DFT results

| formula | symmetry | system | functional | remark | result | observed |
|---|---|---|---|---|---|---|
| FeSi-type RuSi | P213 | - | HSE06@PBE | doubtful: the step to a band edge, which was taken from another method's bands, may not hold here | calculated band gap 0.33 eV | band gap = 0.31 eV (activated resistivity) |
| hexagonal WO3 | P6/mmm | - | HSE06@PBE | - | calculated smallest direct gap 2.912 eV | WO3 (P21/c): smallest direct gap = 3.5 eV (direct optical gap, photoelectrochemical) |
| Ge2MoCrTe6 | - | atomically thin sheet, +1% in-plane uniaxial strain perpendicular to the shortest lattice vector | PW91 | - | ionization energy 5.13 eV | - |
| rhombohedral GaAlO3 | R-3c, no. 167 | - | r2SCAN | - | calculated band gap 3.74 eV | GaAlO3 (alloy, R-3c): band gap = 6.45 eV (film, XPS energy-loss onset) |